First-principles data

We ran HSE06@PBE on a two-dimensional structure of BiGeSbTe4 in R3m (1 layer) and found that its calculated bandgap energy is 0.6 eV. When bulk BiGeSbTe4 (trigonal, R-3m) is measured, the band gap is 0.2 eV.
We ran HSE06 hybrid DFT on AlGa2N3 in P3m1 and found that its calculated bandgap energy is 3.4 eV. Experimentally, AlGa2N3 (alloy, P63mc) has a band gap of 4.09 eV (film, photoluminescence peak).
We ran DFT (PBEsol) on Hg_Cu in AuCuO in Cmme (1 in 8) and found that its calculated largest spacing between adjacent energy levels near the Fermi level is 0.218 eV and its calculated HOMO-LUMO gap is 0.000 eV.
When a two-dimensional structure of S3Sb4Se3 in P2/m (2 layers) is calculated with PBE+D3(BJ), the mean NN distance is 2.724 Å, the height difference Δz between the highest and lowest atoms is 16.53 Å and the avg. interlayer spacing is 9.549 Å.
We ran DFT (PBE) on N3Ti2Zr in P-3m1 and found that its lattice parameter a is 3.092 Å and its c-axis length is 7.561 Å.
We ran DFT (PBEsol) on D019 Ir3W and found that its density of states within about 0.4 eV of the Fermi energy is 0.553 states/eV per atom.
When the (101) surface of LaNi2As2 in I4/mmm (11.4 Å film) is calculated with r2SCAN meta-GGA, the workfunction is 4.6 eV.
We ran r2SCAN+D3(BJ) on Mo substituting for W in NbWSSe3 in P3m1 (1 in 4) and found that its lattice parameter a is 3.348 Å, its c-axis length is 12.74 Å, its average of the 6 shortest interatomic distances from the doping site is 2.540 Å and its relative variation of the volume per atom is -0.019 %.